* Pb4Se3Te2Zn (space group No. 8): PET-OMat-S (machine-learned potential) formation energy -0.44 eV/atom
* In5Mn4Ni (space group No. 123): r2SCAN formation energy -0.03 eV/atom
* B6NbV (space group No. 8): LDA (remark: doubtful: it includes the strain energy of another functional's geometry) formation energy -0.47 eV/atom
* MgZnS2 (space group P3m1): LDA formation energy -1.19 eV/atom
* C2GaW3 (space group No. 194): SCAN (remark: doubtful: it includes the strain energy of another functional's geometry) formation energy 0.27 eV/atom
* Ag4InSc5 (space group No. 123): LDA (remark: doubtful: it includes the strain energy of another functional's geometry) formation energy -0.35 eV/atom
* ordered Cs1.5K1.5Bi (space group No. 156): PET-OMAD-S (machine-learned potential) formation energy -0.39 eV/atom
* Au5FePtRh (space group No. 25): SOGGA formation energy 0.10 eV/atom
* ScSb (scandium monoantimonide) (space group No. 221): PET-OMat-S (machine-learned potential) formation energy -0.59 eV/atom [measured: ScSb (Fm-3m): formation enthalpy -224 kJ/mol (298 K, direct synthesis calorimetry)]
* Ba3O6Sr2Zn (space group No. 5): PBEsol formation energy -2.41 eV/atom
* Al2NAs (space group R-3m): PET-OMat-S (machine-learned potential) formation energy -0.20 eV/atom
* Ag2BrF3Pd (space group No. 38): r2SCAN formation energy -1.00 eV/atom